cubic Sc3LuN (Pm-3m), with the lattice vectors of Sc3InN by GGA-PBEsol => calculated band gap 0.00 eV
monoclinic Hf4AuCu (C2/m), (001)-plane biaxial strain: -1% by GGA-PBE => cell volume per atom 19.5 Å3/atom
PtSi (Pm-3m) by SCAN => DOS within ~0.2 eV of E_F 0.295 states/eV per atom, ⟨v_F⟩ 10.55 10⁵ m/s
Bi6Te5Se (P3m1), -1% uniaxial strain along [1-100] by GFN1-xTB (tight binding) => cell volume per atom 30.0 Å3/atom
willemite-II Si3N4 (I-43d), at 6 GPa by GGA-PBEsol (remark: without LO-TO splitting) => highest-frequency Γ mode without LO–TO splitting 948 cm-1; vs experiment: Si3N4 (beta, P63/m) at ambient pressure: highest zone-centre phonon 1045 cm⁻¹ (ceramic, 300 K, micro-Raman)
trigonal Al3NP2 (P3m1), (0001)-plane biaxial strain: +1.5% by GGA-PBE => strain energy 4.581 meV per atom, ⟨σ_∥⟩ (tension positive) 2.814 GPa
cubic perovskite BaZrO3, uniaxial [111] strain of +1% by PET-OMat-S (machine-learned potential) => strain energy 1.033 meV per atom, uniaxial stress σ (positive in tension) 2.144 GPa
rhombohedral BaAl2ZrO6 (R32) by MACE-MPA-0 (machine-learned potential) => cell volume per atom 11.2 Å3/atom
rhombohedral FePd (R-3m) by MEAM (force field) => cell volume per atom 13.7 Å3/atom
Sn2GeSiO8 (Cmmm), +3% biaxial strain in the (001) plane by GGA-PBE => a 6.619 Å, length of lattice vector b 6.765 Å, lattice constant c 5.964 Å, mass density 5.797 g cm⁻³, mean nearest-neighbour (NN) spacing 1.909 Å, minimum distance from Sn to its nearest neighbors 2.042 Å
AsTaSe4, ultrathin sheet by r2SCAN meta-GGA => calculated band gap 0.23 eV
orthorhombic InGa2As3 (Imm2), under 0.5 GPa pressure by GGA-PBEsol (remark: doubtful: the gap is so narrow that the bands may be crossed or inverted) => calculated smallest direct gap 0.077 eV
monoclinic Bi6Se2Te7 (C2/m) by HSE06 hybrid DFT => calculated band gap 0.89 eV
ZnAl2ZrN4 (Pm), at 9 GPa by MACE-MPA-0 (machine-learned potential) => cell volume per atom 11.7 Å3/atom
Ni3Cu2SnO8 (P63mc) by PBE+U => cell volume per atom 10.9 Å3/atom
trigonal AlAgCu2 (P-3m1) by DFT-LDA => cell volume per atom 13.2 Å3/atom
monoclinic YSc2InN4 (P2/m), uniaxial [001] strain of -0.5% by GGA-PBE => hole effective mass (harmonic mean over directions) 0.401 mₑ, strain energy 0.323 meV per atom, uniaxial stress σ (positive in tension) -1.489 GPa
rhombohedral LaBiO3 (R3c) by SevenNet-l3i5+D3(BJ) (machine-learned potential) => cell volume per atom 16.9 Å3/atom
rhombohedral InSbSe3 (R3m) by PET-OMAD-S+D3(BJ) (machine-learned potential) => cell volume per atom 24.1 Å3/atom
monoclinic Ga5AlN6 (Cm) by GFN1-xTB (tight binding) => wavenumber of the lowest-lying optical phonon at the Brillouin zone centre (negative if imaginary) 96.41 cm-1
monoclinic Ti3SiO8 (P2/m) by GGA-PBEsol => m_e* 0.94 mₑ
rhombohedral VCr2AlO6 (R3) by SevenNet-0+D3(BJ) (machine-learned potential) (remark: not the ground state) => wavenumber of the lowest-lying optical phonon at the Brillouin zone centre (negative if imaginary) 188.6 cm-1
cubic HfSiO4 (F-43m) by SevenNet-l3i5 (machine-learned potential) => wavenumber of the lowest-lying optical phonon at the Brillouin zone centre (negative if imaginary) 39.34 cm-1
anatase (TiO2), (001)-plane biaxial strain: -3% by GGA-PBEsol => strain energy 17.52 meV per atom, ⟨σ_∥⟩ (tension positive) -8.049 GPa
SnSi2Ge3 (Imm2) by GGA-PBEsol => largest Sn–ligand distance in the first coordination shell 2.640 Å
HfPtNi2Si4 (Pm) by GGA-PBEsol => ΔE_f -0.56 eV atom⁻¹
orthorhombic Li2CdSnS4 (Pmn21), (010)-plane biaxial strain: +1.5% by GGA-PBE => calculated band gap 1.85 eV; vs experiment: unstrained Li2CdSnS4 (orthorhombic, Pmn21): band gap 3.26 eV
TaNb3N4 (Pmm2), +1.5% biaxial strain in the (001) plane by GGA-PBEsol => wavenumber of the lowest-lying optical phonon at the Brillouin zone centre (negative if imaginary) 172.4 cm-1
orthorhombic In2AlN2As (Imm2), with the lattice vectors of In2GaN2As by GGA-PBEsol => mean nearest-neighbour (NN) spacing 2.085 Å, mean bond length between the Al site and its 2 nearest neighbours 1.902 Å
orthorhombic In2TeS (Fmmm), uniaxial [001] strain of -1.6% by PET-MAD-S 1.6 (machine-learned potential) => cell volume per atom 29.7 Å3/atom
K2NiF4-type Sr2TiO4, under 2 GPa pressure by CHGNet 0.3.0 (machine-learned potential) => cell volume per atom 13.7 Å3/atom; vs experiment: Sr2TiO4 (I4/mmm) at ambient pressure: volume 13.58 Å³/atom (diffraction)
V2Se2Te (R3m) by rev-vdW-DF2 => a 3.601 Å, lattice constant c 28.22 Å, mass density 6.090 g cm⁻³, mean nearest-neighbour (NN) spacing 2.574 Å